crystal, symmetry, system, theory, remark, result, observed
Sn3S4Se2, P3m1, -, rev-vdW-DF2, -, V/N 24.1 Å3/atom, -
HfGeN2, P4/mmm, -, MACE-MPA-0 (machine-learned potential), -, G_VRH 51.60 GPa; polycrystalline Young's modulus (Hill) 140.1 GPa; single-crystal elastic constant C11 326.9 GPa; single-crystal elastic constant C12 91.54 GPa; single-crystal elastic constant C13 96.43 GPa; single-crystal elastic constant C33 255.8 GPa, -
Mn3FeNi4, P4/mmm, -1% biaxial strain in the (001) plane, PET-OMat-S (machine-learned potential), -, V/N 11.9 Å3/atom, -
MoS2, -, "two-dimensional crystal, -1% in-plane biaxial strain", non-SCC DFTB+LJ (tight binding), -, computed band gap E_g 0.00 eV, -
AuSn8Sb, C222, +1.5% (010) biaxial strain, PBEsol, "doubtful: the k-mesh, or the interpolation on it, may be too coarse", shortest Sb–neighbor distance in the first coordination shell 3.077 Å; first-shell Sb bond distance (max.) 3.211 Å, -
CrO, P42/mmc, +1.6% (001) biaxial strain, PBEsol, -, computed band gap E_g 0.33 eV, -
WMo3Se2Te6, P3m1, -3% uniaxial strain along [1-100], rev-vdW-DF2, -, computed E_g^dir 0.828 eV, -
Na2PF, P3, "+1.5% strain along the [0001] axis, no transverse cell relaxation", SevenNet-l3i5 (machine-learned potential), -, "σ (uniaxial, tension positive) 1.725 GPa", -
LiPO3, R3m, -, PBE+D3(BJ), -, single-crystal elastic constant C44 -2.03 GPa, -
LaRu3Si2, P6/mmm, -1.2% biaxial strain in the (0001) plane, PET-OMAD-S (machine-learned potential), -, strain energy E_s 5.184 meV atom⁻¹; direction-averaged in-plane stress σ_ip (positive for tension) -3.503 GPa, -
Zr3V2S2Se8, P3m1, -, PBE, -, average DOS within approximately ±0.4 eV of the Fermi level 0.425 states/eV per atom; electron spin polarization in an energy window around E_F 59.60 %; largest local magnetic moment (spin contribution) 1.574 μB, -
ordered Sc0.75In0.25N, I4/mmm, +1% (001) biaxial strain, PBEsol, -, strain energy E_s 2.746 meV atom⁻¹; direction-averaged in-plane stress σ_ip (positive for tension) 3.799 GPa, -
SrPbTi2O6, I-42m, uniaxial strain ε = +3% along [001], HSE06, -, computed E_g^dir 3.321 eV, -
ordered MoS0.75Te1.25, Cm, uniaxial strain ε = -3.6% along [010], LDA, -, electron effective mass 0.58 m₀, -
CaLaPd4As4, C2/m, -, SevenNet-l3i5 (machine-learned potential), -, bulk modulus 94 GPa, -
ordered Mg0.5Cd0.5WO4, P2, -, PBEsol, -, mass density 7.428 g/cm3; avg. NN distance r_NN 1.898 Å; cell length a 4.853 Å; unit-cell parameter b 5.804 Å; lattice parameter c 5.020 Å; lattice angle β of the conventional cell 91.13 degrees, -
Ta5C6, P63/mcm, -, LDA, "doubtful: the average over energy may be far from the value at the Fermi level itself, and can even change the other way", average DOS within approximately ±0.4 eV of the Fermi level 0.319 states/eV per atom, -
La3TiAl2O9, P4/mmm, -, PBEsol, doubtful: it includes the strain energy of another functional's geometry, E_f -3.38 eV per atom, -
CoNbS4, -, "sheet, +0.5% uniaxial strain along a shortest lattice vector", PBE, -, cell length a 3.382 Å; unit-cell parameter b 5.377 Å; avg. NN distance r_NN 2.331 Å; geometric thickness (center to center of the outermost atoms) 3.058 Å; shortest S–neighbor distance in the first coordination shell 2.307 Å; first-shell S bond distance (max.) 2.464 Å, -
BiPd, R-3m, -, PBE, -, computed band gap E_g 0.00 eV, "BiPd (orthorhombic, Cmc21): band gap = 0 eV (a metal, no gap)"
Sn3SiGe4, R3, -1% biaxial strain in the (0001) plane, MACE-MPA-0 (machine-learned potential), -, V/N 24.9 Å3/atom, -
Na2CoNiO4, P-3m1, -1.6% (0001) biaxial strain, PBEsol, -, computed band gap E_g 0.00 eV, -
YTaO4, P21, +0.8% (001) biaxial strain, HSE06@PBE, -, computed E_g^dir 5.173 eV, "unstrained YTaO4 (C2/c): optical gap = 5.0 eV (single crystal, absorption edge from Tauc plots of polarized transmittance)"
MoCu5, P6322, -, PET-MAD-S 1.6 (machine-learned potential), without LO-TO splitting, ω_max(Γ) 242 cm^-1, -